Computed values

PBEsol+D3 gives In2Al2SbAs3 [Cmmm] (remark: doubtful: it includes the strain energy of another functional's geometry) an E_form of -0.1 eV atom⁻¹.

r2SCAN meta-GGA predicts that monoclinic Co2W [C2/m] has an E_form of 0.2 eV atom⁻¹.

DFT (PBEsol) predicts that cubic LaMg2Lu [Fm-3m] has an E_form of -0.1 eV atom⁻¹.

DFT (PBEsol) gives MgSb2O6 [P-421m] an E_form of -1.7 eV atom⁻¹. In the lab, MgSb2O6 (P42/mnm) shows a formation enthalpy of -1733 kJ/mol (at 298 K, from the Gibbs energy and entropy).

r2SCAN meta-GGA predicts that cubic cesium thallium trichloride [Pm-3m] has an E_form of -1.5 eV atom⁻¹.

HSE06 hybrid DFT predicts that rhombohedral MgH12TeO9 [R3] has an E_form of -1.2 eV atom⁻¹.

MS-B86bl predicts that tetragonal GaAu4Ca2Ge3 [P-4m2] (remark: doubtful: it includes the strain energy of another functional's geometry) has an E_form of -0.6 eV atom⁻¹.

OFR2 predicts that orthorhombic CuIn2Sb [Amm2] (remark: doubtful: it includes the strain energy of another functional's geometry) has an E_form of 0.0 eV atom⁻¹.

DFT (PBEsol) gives rhombohedral AgLiKAs [R3m] an E_form of -0.4 eV atom⁻¹.

r²SCAN+rVV10 predicts that tetragonal In8CuAgNi2 [P422] has an E_form of -0.1 eV atom⁻¹.

GAM predicts that rhombohedral Pb4SSe2Te [R3m] (R3m-ordered, unlike-pair fraction 10%) (remark: doubtful: it includes the strain energy of another functional's geometry) has an E_form of -0.4 eV atom⁻¹.

optB86b-vdW gives Nb3Ru5Co4 [Pmmm] an E_form of -0.1 eV atom⁻¹.